Computed values

[HSE06 hybrid DFT] Ni3Te4 in R-3m, No. 166, at p = 5 GPa: calculated band gap Eg = 0.0 eV
[HISS+SOC] ZnPd2CoSc4 in R-3m, No. 166 (remark: doubtful: the cells may be in different spin or electronic states, so their differences needn't come from the stated change): mean atomic volume = 18 Å³/atom
[HSE06 hybrid DFT] Al4P3Bi in I-42m, No. 121: ΔEf = -0.5 eV/atom
[HSEsol] Pt2Te3 in R-3m, No. 166: calculated band gap Eg = 0.0 eV
[PBEsol+DMFT] L21 AlCo2Ta, (110) plane strained biaxially by -1%: largest lasting magnetic moment of any d shell in the paramagnetic regime = 0.455 μ_B, maximum instantaneous local moment of a d shell = 1.443 μ_B, quasiparticle mass enhancement = 1.802
[HSE06 hybrid DFT] Mn2As2O7 in C2/m, spins alternating (001) planes: net magnetization = 0.0 μB/atom
[r2SCAN meta-GGA] Sn2IrCa in Cmcm, No. 63: a-axis length = 4.318 angstrom, lattice constant b = 10.88 angstrom, c-axis length = 7.602 angstrom, mass density = 8.739 g/cm3, ⟨dNN⟩ = 2.813 angstrom; vs experiment: a = 4.295, b = 10.795, c = 7.586 Å (X-ray diffraction, on the paper's own axes)
[DFT (PBEsol)] Ga3Co2Fe in P4/mmm, No. 123, (001) plane strained biaxially by +1%: mean density of states in a window of roughly ±0.2 eV centred on EF = 0.660 states/eV per atom, spin polarization near EF = -24.86 %, largest local magnetic moment (spin contribution) = 0.219 μ_B, mean in-plane stress (negative in compression) = 2.885 GPa
[DFT-LDA] Zn5Cd2S4Se3 in R3m, No. 160 (remark: doubtful: it includes the strain energy of another functional's geometry): ΔEf = -0.7 eV/atom
[r2SCAN meta-GGA] Pt5Cu2Al7 in Cmmm, -2.4% biaxial strain in the (001) plane, other dimensions held: ⟨dNN⟩ = 2.575 angstrom, smallest first-neighbour distance of copper = 2.560 angstrom, longest Cu bond length in the first coordination shell = 2.828 angstrom
[r2SCAN meta-GGA] Sn8PdCoLa4 in Cm, No. 8: mean atomic volume = 27 Å³/atom
[RPA@r2SCAN] InSeBr in P3m1, No. 156: ΔEf = -0.8 eV/atom
[PET-OMat-S+D3(BJ) (machine-learned potential)] ZnCaSrP2 in Cmc21, No. 36, (001) plane strained biaxially by -3%: mean atomic volume = 22 Å³/atom
[DFT (PBEsol)] CuAlSnSe4 in Imma: mean atomic volume = 22 Å³/atom
[HSE06+BSE] YLaRb2O4 in P2/m, No. 10, at the lattice parameters of K2LaYO4: R at 589 nm = 10.41 %, optical constant n at 589 nm = 1.953
[PBEsol+DMFT] Sn3Pd2Au6Sb in Pmm2, No. 25: largest lasting magnetic moment of any d shell in the paramagnetic regime = 0.023 μ_B, maximum instantaneous local moment of a d shell = 0.621 μ_B, quasiparticle mass enhancement = 1.008
[r2SCAN meta-GGA] Ca2GeTe4 in P21/m, No. 11: calculated minimum direct energy gap = 0.313 eV
[optB88-vdW] VHfO4 in C2/m, No. 12, (001) plane strained biaxially by +2.4%: net magnetization = 0.2 μB/atom
[CHGNet 0.3.0 (machine-learned potential)] Ag4TeS5 in I4/m, No. 87: mean atomic volume = 20 Å³/atom
[HSE12s] ZnEu in Pnma, No. 62: net magnetization = 3.8 μB/atom
[HSE06 hybrid DFT] Co3PtNi2 in P2/m (remark: doubtful: it includes the strain energy of another functional's geometry): ΔEf = -0.2 eV/atom
[r2SCAN meta-GGA] TiSiC2 in R3m: hole eff. mass (directional harmonic avg.) = 0.749 m₀
[LMBJ] Ga2ScYN4 in I-4m2, No. 119 (remark: doubtful): hole eff. mass (directional harmonic avg.) = 0.623 m₀
[v2-sregTM] NaNbO3 in Pm-3m, at 4 GPa: calculated band gap Eg = 1.9 eV; vs experiment: NaNbO3 (cubic perovskite, Pm-3m) at ambient pressure: band gap 3.29 eV
[LAK] HgNa in R-3m, No. 166, at p = 4 GPa (remark: doubtful: it includes the strain energy of another functional's geometry): enthalpy relative to the Pmma phase = 84.46 meV/atom
[r2SCAN meta-GGA] SrAu2In2 in P4/nmm: ΔEf = -0.6 eV/atom
[DFT-LDA] NiAs-type NbS: mean density of states in a window of roughly ±0.2 eV centred on EF = 0.648 states/eV per atom, mean carrier speed at the Fermi energy = 5.449 10⁵ m/s
[MACE-MPA-0 (machine-learned potential)] WTa3B4 in P-1, No. 2: mean atomic volume = 11 Å³/atom
[OFR2] Ag8Au in I4/mmm, No. 139, (001) plane strained biaxially by +1%: mean density of states in a window of roughly ±0.2 eV centred on EF = 0.266 states/eV per atom
[DFT (PBEsol)] SnFe2Mn in P4/mmm, No. 123 (remark: doubtful): ΔEf = 0.1 eV/atom
[PET-MAD-S 1.6 (machine-learned potential)] Hf4MoN4 in I4/m, on the lattice of Hf4ZrN4: bulk elastic modulus = 187 GPa
[r2SCAN+D3(BJ)] Al2GeSe in I-42d: mean atomic volume = 23 Å³/atom